First-principles data

Ta2Ag9Ni (P4/mmm), on the lattice of Ta2Pt9Ni by DFT (r2SCAN) (remark: doubtful) → largest single-site spin moment (m_max) 1.129 μ_B
ZrGaSn2 (No. 139) by DFT (r2SCAN) → calculated E_g 0.00 eV
dhcp Co, FM state by DFT-PBEsol → V/N 10.4 Å3/atom; vs lab value: Co (Fm-3m): volume = 11.13 Å³/atom (diffraction)
FeRh4AuGa2 (No. 123), (001)-plane biaxial strain: -1.5% by hybrid DFT (HSE06) → calculated E_g 0.00 eV
Cs2CuMnI5Cl (Fmm2), spins parallel by DFT (LDA) → magnetic moment 0.40 μB per atom
CdBi2S4 (No. 166), ε = +1.5% along [1-100], all other strain components zero by HSE06+D3 → calculated minimum direct energy gap 1.681 eV, strain energy per atom 1.318 meV per atom, σ_uniaxial (tensile > 0) 1.346 GPa
V6Ga2C (No. 139), (100)-plane biaxial strain: +1.5% by PET-MAD-S 1.6 (machine-learned potential) → V/N 13.0 Å3/atom
LaCu2Ga2 (No. 129) by HSEsol → electronic density of states near the Fermi level (within about 0.2 eV) 0.513 states/eV per atom
Sc6CoNi (No. 65) by DFT (r2SCAN) (remark: doubtful) → magnetic moment 0.56 μB per atom
VTe2 (No. 186), (0001)-plane biaxial strain: +1.5% by rev-vdW-DF2 → lattice strain Δd/d_0 of the (0001) planes -2.079 %
Ru2Co3Pd2 (No. 12), in the unit cell of Fe2Co3Pd2 by HSE12s → electronic density of states near the Fermi level (within about 0.2 eV) 0.399 states/eV per atom, near-E_F spin polarization -5.42 %, largest single-site spin moment (m_max) 2.495 μ_B
PdNi6Ag3Sn2 (No. 164) by DFT-PBEsol → V/N 13.7 Å3/atom
AgGaSe2O8 (C2/m), +1.2% uniaxial strain along [001] by DFT-PBEsol → calculated E_g 0.79 eV
PdPtSi2 (No. 99), -0.5% [100] uniaxial strain by hybrid DFT (HSE06) → V/N 14.2 Å3/atom
Pt4S (P-421c) by DFT (LDA) (remark: doubtful: the average over energy may be far from the value at the Fermi level itself, and can even change the other way) → electronic density of states near the Fermi level (within about 0.2 eV) 0.526 states/eV per atom
Al3B3Sb4As2 (No. 156), (0001)-plane biaxial strain: -2.4% by DFT (r2SCAN) → lattice parameter along the a axis 3.828 Å, c-axis lattice parameter 19.87 Å, mass per unit volume 4.939 g cm⁻³, mean nearest-neighbour distance 2.326 Å, minimum distance from Al to its nearest neighbors 2.395 Å, maximum distance from Al to its first-shell neighbors 2.667 Å
YUO4 (No. 123), +2.4% biaxial strain in (001), no Poisson relaxation by PBEsol+U+SOC (remark: doubtful) → electronic density of states near the Fermi level (within about 0.2 eV) 0.203 states/eV per atom
Si2C3 (No. 160), at 2 GPa by rev-vdW-DF2 → electronic density of states near the Fermi level (within about 0.2 eV) 0.140 states/eV per atom
NaYAg2Cl6 (No. 146), at 6 GPa by DFT-PBEsol (remark: doubtful: it relaxed to a cell whose proportions differ from the given one's by over 8%) → calculated E_g 2.62 eV
InIrF6 (No. 148) by PET-MAD-S 1.6 (machine-learned potential) → compression modulus 45 GPa
Li2Lu2Pd2SnSi (No. 160) by DFT-PBEsol (remark: without LO-TO splitting) → highest phonon wavenumber at q = 0 (without LO–TO splitting) 400 cm-1
Co2NiGeSi2 (No. 123) by DFT (r2SCAN) → electronic density of states near the Fermi level (within about 0.2 eV) 0.414 states/eV per atom, near-E_F spin polarization -37.08 %, largest single-site spin moment (m_max) 0.727 μ_B
BaPt2As (No. 122) by HSEsol+SOC → electronic density of states near the Fermi level (within about 0.2 eV) 0.246 states/eV per atom
cubic BaNbO3 by DFT-PBEsol → V/N 13.5 Å3/atom; vs lab value: volume = 13.18 Å³/atom (diffraction)
Nb3W2 (No. 139) by DFT (r2SCAN) → compression modulus 224 GPa
In3BN2P2 (No. 156), (0001)-plane biaxial strain: -2.4% by DFT-PBEsol → V/N 16.2 Å3/atom
TiAu4 (I4/m), -3% uniaxial strain along [110] by EAM (force field) → strain energy per atom 2.689 meV per atom, σ_uniaxial (tensile > 0) -1.582 GPa
CuMo8 (No. 139) by DFT-PBEsol (remark: without LO-TO splitting) → highest phonon wavenumber at q = 0 (without LO–TO splitting) 254 cm-1
Sc3As2Se (No. 12), C2/m ordering by DFT (LDA) (remark: doubtful: it includes the strain energy of another functional's geometry) → heat of formation -1.64 eV/atom
Ru2Ir4CoCu (No. 21) by hybrid DFT (HSE06) → electronic density of states near the Fermi level (within about 0.2 eV) 0.609 states/eV per atom, near-E_F spin polarization -22.99 %, largest single-site spin moment (m_max) 2.295 μ_B
MgIr2CoC (No. 123) by SevenNet-l3i5 (machine-learned potential) → Voigt–Reuss–Hill shear modulus 52.31 GPa, Young's modulus (Voigt–Reuss–Hill average) 145.4 GPa, c11 391.6 GPa, c12 156.0 GPa, c13 165.0 GPa, c33 262.0 GPa
BaAu2AlSn (P4/nmm), at 0.5 GPa by DFT (r2SCAN) → electronic density of states near the Fermi level (within about 0.2 eV) 0.506 states/eV per atom